Calculated properties

Crystal; Symmetry; Case; Theory; Result; experiment
Cs2AgInCl6 double perovskite; Fm-3m; at a pressure of 2 GPa; DFT (PBE); "unit cell dimension a 10.42 angstrom; D_calc 4.115 g/cm^3; ⟨dNN⟩ 2.781 angstrom; shortest bond length from Cl to its first coordination sphere 2.537 angstrom; maximum distance from Cl to its first-shell neighbors 2.673 angstrom; relative volume change -6.394 %"; Cs2AgInCl6 (cubic double perovskite (elpasolite), Fm-3m) at ambient pressure: a = 10.481 Å (powder XRD)
ScOH; Fddd; at a pressure of 9 GPa; DFT (PBE); "unit cell dimension a 6.713 angstrom; lattice constant b 7.794 angstrom; c-axis length 9.759 angstrom; D_calc 3.224 g/cm^3; ⟨dNN⟩ 2.007 angstrom; ⟨dNN⟩ (Sc site, 6-fold coordination) 2.036 angstrom"; -
CrSBr; Pmmn; uniaxial strain ε = -1.6% along [001]; rev-vdW-DF2; "unit cell dimension a 3.529 angstrom; lattice constant b 4.715 angstrom; c-axis length 7.850 angstrom; D_calc 4.170 g/cm^3; ⟨dNN⟩ 2.421 angstrom; shortest bond length from S to its first coordination sphere 2.380 angstrom"; "CrSBr (orthorhombic FeOCl-type, Pmmn): a = 3.507, b = 4.748, c = 7.934 Å (160 K, Pmnm setting, neutron powder diffraction, on the paper's own axes); unstrained CrSBr (Pmmn): density = 4.148 g/cm³ (single crystal, 100 K, X-ray density, single-crystal X-ray diffraction)"
rock-salt MgS; Fm-3m; +0.75% biaxial strain parallel to (111); DFT (PBEsol); "unit cell dimension a 5.197 angstrom; D_calc 2.667 g/cm^3; ⟨dNN⟩ 2.599 angstrom; shortest bond length from Mg to its first coordination sphere 2.599 angstrom; maximum distance from Mg to its first-shell neighbors 2.599 angstrom; strain perpendicular to the (111) plane -0.423 %"; "unstrained MgS (cF8, Fm-3m): a = 5.19 Å; unstrained MgS (cubic, Fm-3m): density = 2.68 g/cm³ (298 K)"
Ge15Si; Pm; uniaxial strain ε = -4.5% along [010]; DFT (PBEsol); "unit cell dimension a 7.004 angstrom; lattice constant b 3.830 angstrom; c-axis length 13.21 angstrom; D_calc 5.234 g/cm^3; ⟨dNN⟩ 2.419 angstrom; shortest bond length from Si to its first coordination sphere 2.392 angstrom"; -
NaScAl4; Pm; -; DFT (PBEsol); "unit cell dimension a 4.926 angstrom; lattice constant b 3.131 angstrom; c-axis length 7.788 angstrom; D_calc 2.548 g/cm^3; ⟨dNN⟩ 2.834 angstrom; interaxial angle β in the conventional cell 107.4 deg"; -
zinc-blende BeSe; -; -; DFT (r2SCAN); "unit cell dimension a 5.167 angstrom; D_calc 4.236 g/cm^3; ⟨dNN⟩ 2.237 angstrom; minimum distance from Be to any other atom 2.237 angstrom"; a = 5.14 Å (cF8), density = 4.32 g/cm³ (zincblende, calculated (X-ray) density)
Mn2OS; P-6m2; at a pressure of 10 GPa; DFT (PBEsol); "unit cell dimension a 2.902 angstrom; c-axis length 5.485 angstrom; D_calc 6.555 g/cm^3; ⟨dNN⟩ 2.148 angstrom"; -
ErCo4Ge2; P42/mnm; -; DFT (PBE); "unit cell dimension a 7.230 angstrom; c-axis length 3.689 angstrom"; a = 7.217, c = 3.743 Å (ZrFe4Si2 type)
InGaSb2; P3m1; at a pressure of 6 GPa; DFT (PBEsol); "unit cell dimension a 4.288 angstrom; c-axis length 7.127 angstrom; D_calc 6.262 g/cm^3; ⟨dNN⟩ 2.606 angstrom; ⟨dNN⟩ (Sb site, 4-fold coordination) 2.644 angstrom"; -
LiBaFeF6; P-31c; -; PBE+U; "unit cell dimension a 5.344 angstrom; c-axis length 11.15 angstrom"; -
CrTaSe4; Cmmm; -; DFT (PBEsol); "unit cell dimension a 8.439 angstrom; lattice constant b 8.624 angstrom; c-axis length 3.546 angstrom; D_calc 7.063 g/cm^3; ⟨dNN⟩ 2.469 angstrom"; -
SnS2; Fd-3m; -; DFT-LDA; "unit cell dimension a 10.25 angstrom; D_calc 4.516 g/cm^3; ⟨dNN⟩ 2.555 angstrom"; SnS2 (α): density = 4.5 g/cm³
TaWS2Se2; P-6m2; uniaxial strain ε = +0.8% along [11-20]; PBE+D3(BJ); "unit cell dimension a 3.284 angstrom; c-axis length 12.40 angstrom; D_calc 8.365 g/cm^3; ⟨dNN⟩ 2.499 angstrom; shortest bond length from S to its first coordination sphere 2.433 angstrom; maximum distance from S to its first-shell neighbors 2.442 angstrom"; -
Cu4MnF7; F-43m; -; PBE+U; unit cell dimension a 9.117 angstrom; -
NbSe2F; Amm2; at a pressure of 6 GPa; DFT (PBEsol); "unit cell dimension a 4.010 angstrom; lattice constant b 9.748 angstrom; c-axis length 9.737 angstrom; D_calc 4.710 g/cm^3; ⟨dNN⟩ 2.225 angstrom; shortest bond length from Se to its first coordination sphere 2.375 angstrom"; -